First-principles data

Q: What does r²SCAN give for the (100) surface of tetragonal barium yttrium tantalate (8.9 Å film)?
A: The specific surface energy is 1.2 J m-2.

Task: estimate the PET-OMAD-S (machine-learned potential) result for the (10-10) surface of NiAs-type cobalt monosulfide (8.6 Å film).
Answer: specific surface energy 0.6 J m-2

Task: estimate the optPBE-vdW result for Al_Pt (site 1 of 5) in NbMnPt14 (space group P4/mmm) (1 in 28).
Answer: DOS near EF (about ±0.4 eV) 0.921 states/eV per atom, spin polarization ratio near the Fermi energy 6.68 % and maximum spin magnetic moment on a single atom 3.728 μ_B

Q: What does r2SCAN+D3(BJ) give for a sheet of SnZrBr6 (space group C2/m) (2 layers)?
A: The calculated minimum direct band gap is 2.045 eV.

Q: What does r2SCAN+D3(BJ) give for an ultrathin sheet of Mo2Se3Te (space group C2/m) (1 layer) (remark: doubtful)?
A: The conduction band minimum below the vacuum level is 4.2 eV.

Q: What does GGA-PBEsol give for the (110) surface of In2GeS (space group I-42d) (8.5 Å film)?
A: The ionisation energy is 4.8 eV.

Task: estimate the LDA result for Y2Au2ZnHg2 (space group Cm) (remark: doubtful: it includes the strain energy of another functional's geometry).
Answer: mixing enthalpy with respect to C2/m Y2Au2Zn3 and C2/m Y2Au2Hg3 -10.48 meV/atom

Q: What does HSE give for the (10-11) surface of ScVO3 (space group R-3) (8.5 Å film) (remark: doubtful: it includes the strain energy of another functional's geometry)?
A: The specific surface energy is 1.8 J m-2.

Task: estimate the LDA result for a neutral Mg vacancy in MgZn3Se4 (space group P-43m) (32-atom cell, from the pure elements) (remark: doubtful: it includes the strain energy of another functional's geometry).
Answer: E_form 5.1 eV

Task: estimate the r²SCAN result for Cr_Fe (site 2 of 2) in MnFe6Ge (space group P-6m2) (1 in 18) (remark: doubtful).
Answer: DOS near EF (about ±0.4 eV) 0.668 states/eV per atom, spin polarization ratio near the Fermi energy -51.90 %, total spin magnetic moment of the cell 54.38 μ_B and maximum spin magnetic moment on a single atom 3.792 μ_B

Q: What does MACE-MPA-0 (machine-learned potential) give for Ca2ScO3 (space group Immm)?
A: The formation energy is -3.0 eV atom⁻¹.

Task: estimate the r²SCAN result for V_La (q = 0) (next to 1 Ge and 5 Se) in La5GeSe4 (space group I4/m) (30-atom cell).
Answer: average outward displacement of the defect's nearest neighbors 0.060 Å and maximum displacement of a host atom from its unrelaxed position 0.103 Å

Q: What does HSE12s give for the (100) surface of LiCaBi (space group Pnma) (11.5 Å film)?
A: The calculated minimum direct band gap is 0.884 eV.

Q: What does GGA-PBEsol give for LuTlPo2 (space group R-3m)?
A: The GH is 20.19 GPa, the Young's modulus E in the Hill approximation is 50.72 GPa, the stiffness matrix element C11 is 59.44 GPa, the stiffness matrix element C12 is 16.92 GPa and the stiffness matrix element C13 is 25.75 GPa.

Q: What does r2SCAN+SOC give for Ag_Mg in MgSc2Au (space group P4/mmm) (25% Ag)?
A: The DOS near EF (about ±0.4 eV) is 0.624 states/eV per atom.

Task: estimate the GGA-PBEsol result for WAl3 (space group C2/m).
Answer: DOS near EF (about ±0.4 eV) 0.179 states/eV per atom

Task: estimate the GGA-PBEsol result for the (100) surface of Ag2AlF5 (space group Immm) (9.2 Å film).
Answer: conduction band minimum below the vacuum level 4.8 eV

Q: What does r²SCAN give for Zr substituting for Hf (site 2 of 2) in Hf2AsP (space group R3m) (1 in 26)?
A: The ΔE_sub is -0.4 eV.

Q: What does r²SCAN give for the (110) surface of Sr4Mg3Al (space group P4/mmm) (14.3 Å film)?
A: The mean nearest-neighbour (NN) spacing is 3.464 Å, the film thickness (nucleus to nucleus) is 11.78 Å and the shortest interatomic distance d_min is 3.365 Å.

Task: estimate the r²SCAN result for the (11-20) surface of FrYO2 (space group P63/mmc) (3.5 Å film).
Answer: conduction band minimum below the vacuum level 1.1 eV

Q: What does MS0 give for a (110) film of YSc2Cu (about 8 Å thick (on the ordered crystal's own axes), with Hf for the outermost Sc)?
A: The total magnetic moment per atom is 0.2 μB/atom.

Q: What does r²SCAN give for the (100) surface of Ag2CuSbSe4 (space group I-42m) (14.3 Å film)?
A: The E_vac − EF is 5.1 eV.

Experiment gives MgMoO4 (C2/m) a volume of 13.23 Å³/atom (293 K, diffraction).
Q: What does SCAN+rVV10 give for magnesium molybdate (space group P4/nbm)?
A: The mean atomic volume is 10 Å^3/atom.

Q: What does r²SCAN give for Sc_Ti in L12 TiPd3 (1 in 8)?
A: The ΔE_sub is -1.3 eV.